Crystal & Space group & System & Theory & Remark & Result & experimental value \\
\hline
monoclinic Ag₂CdSiS₄ & #7 & window: 150 450 & HSE06 & - & HSE06 phonon frequency ω of the strongest Raman-active mode with 150 < ω < 450 cm⁻¹ 247 1/cm; dS/dΩ of the strongest Raman line within 150–450 cm⁻¹ (HSE06) 325.8 10⁻⁹ per cm and steradian; HSE06-calculated total Raman efficiency S_tot in the 150–450 cm⁻¹ window without LO lines 1035.4 10⁻⁹ per cm and steradian; integrated intensity of the strongest Raman peak between 150 and 450 cm⁻¹ relative to the whole spectrum (HSE06) 25 %; HSE06 maximum zone-center phonon frequency without the non-analytical term correction 525 1/cm & - \\
chalcopyrite silver gallium sulfide & #122 & window: 150 450 & HSE06 & - & HSE06 phonon frequency ω of the strongest Raman-active mode with 150 < ω < 450 cm⁻¹ 288 1/cm; dS/dΩ of the strongest Raman line within 150–450 cm⁻¹ (HSE06) 1168.3 10⁻⁹ per cm and steradian; HSE06-calculated total Raman efficiency S_tot in the 150–450 cm⁻¹ window without LO lines 1736.3 10⁻⁹ per cm and steradian; integrated intensity of the strongest Raman peak between 150 and 450 cm⁻¹ relative to the whole spectrum (HSE06) 59 %; HSE06 maximum zone-center phonon frequency without the non-analytical term correction 361 1/cm & highest zone-centre phonon 368 cm⁻¹ (a transverse E mode) \\
RuSbS & P21/c & - & HSE06 & with a line 73% as strong at 318 cm⁻¹ & HSE06 phonon frequency ω of the strongest Raman-active mode with 150 < ω < 450 cm⁻¹ 328 1/cm & - \\
cubic potassium thioarsenite & #198 & window: 150 450 & HSE06 & - & HSE06 phonon frequency ω of the strongest Raman-active mode with 150 < ω < 450 cm⁻¹ 372 1/cm; dS/dΩ of the strongest Raman line within 150–450 cm⁻¹ (HSE06) 190.5 10⁻⁹ per cm and steradian; HSE06-calculated total Raman efficiency S_tot in the 150–450 cm⁻¹ window without LO lines 539.4 10⁻⁹ per cm and steradian; integrated intensity of the strongest Raman peak between 150 and 450 cm⁻¹ relative to the whole spectrum (HSE06) 25 %; HSE06 maximum zone-center phonon frequency without the non-analytical term correction 378 1/cm & - \\
AgZnGaSe3 & C2221 & window: 150 450 & HSE06 & - & HSE06 phonon frequency ω of the strongest Raman-active mode with 150 < ω < 450 cm⁻¹ 182 1/cm; dS/dΩ of the strongest Raman line within 150–450 cm⁻¹ (HSE06) 774.4 10⁻⁹ per cm and steradian; HSE06-calculated total Raman efficiency S_tot in the 150–450 cm⁻¹ window without LO lines 1845.9 10⁻⁹ per cm and steradian; integrated intensity of the strongest Raman peak between 150 and 450 cm⁻¹ relative to the whole spectrum (HSE06) 33 %; HSE06 maximum zone-center phonon frequency without the non-analytical term correction 254 1/cm & - \\